Simulation summary

* cubic Pb3SnO (Pm-3m): GGA-PBEsol formation energy -0.34 eV per atom
* tetragonal ZnV2O4, (100) biaxial strain, ε = +1%: MACE-MPA-0 (machine-learned potential) volume 11.4 Å³ per atom; vs observed: unstrained ZnV2O4 (Fd-3m): volume = 10.62 Å³/atom (diffraction)
* trigonal In4Ga2N3As3 (P3m1), (0001) biaxial strain, ε = +2.25%: HSE density of states within about 0.4 eV of the Fermi level 0.081 states/eV per atom
* Al3B3P4As2 (P3m1): GGA-PBEsol lowest optical phonon at the zone centre (negative if imaginary) 54.84 cm⁻¹
* orthorhombic Ba2SnSTe2Se (Immm): r²SCAN density 5.311 g/cm³, mean distance to the nearest neighbour 2.911 Å, lattice constant a 5.142 Å, lattice constant b 5.314 Å, lattice constant c 17.38 Å, mean distance from the Sn site to its 6 nearest neighbours 2.707 Å
* orthorhombic AuCuZn2 (Pmmn), (001) biaxial strain, ε = -1.6%: vdW-DF3-opt1 theoretical band gap 0.00 eV
* monoclinic Pt3CoGe4 (Pm): PET-OMat-S (machine-learned potential) formation energy -0.41 eV per atom
* δ-vanadium oxyphosphate: vdW-DF3-opt1 (remark: doubtful) hole mass (harmonic mean over directions) 6.195 m_e
* tetragonal Co2Ag3Al3 (P4/mmm), at 10 gigapascals: vdW-DF-cx theoretical band gap 0.00 eV
* TaRhCoZn (F-43m): GGA-PBEsol lowest optical phonon at the zone centre (negative if imaginary) 171.7 cm⁻¹
* orthorhombic arsenic(III) telluride (As2Te3) (Pnma): HSE06+D3(BJ) (remark: doubtful) theoretical smallest direct gap 0.686 eV; vs observed: As2Te3 (monoclinic, C2/m): band gap = 1.0 eV (0 K)
* tetragonal silver gallium ditelluride (AgGaTe2) (I-42d): HSE volume 30.8 Å³ per atom; vs observed: volume = 29.51 Å³/atom (diffraction)